crystal	symmetry	system	method	result	measured
Fe4P	Pm-3m	-	PBEsol	formation energy 0.5 eV/atom	-
PbSiGe2	P-4m2	P222 order	optB88-vdW	density of states within about 0.4 eV of the Fermi level 0.131 states/eV per atom	-
CoPd	Cmmm	-	EAM (force field)	volume 13 Å³/atom	-
elpasolite cesium silver antimony chloride	-	+1.5% (001) biaxial strain	PBE	volume 33 Å³/atom	unstrained Cs2AgSbCl6 (Fm-3m): volume 30.32 Å³/atom (213 K, diffraction)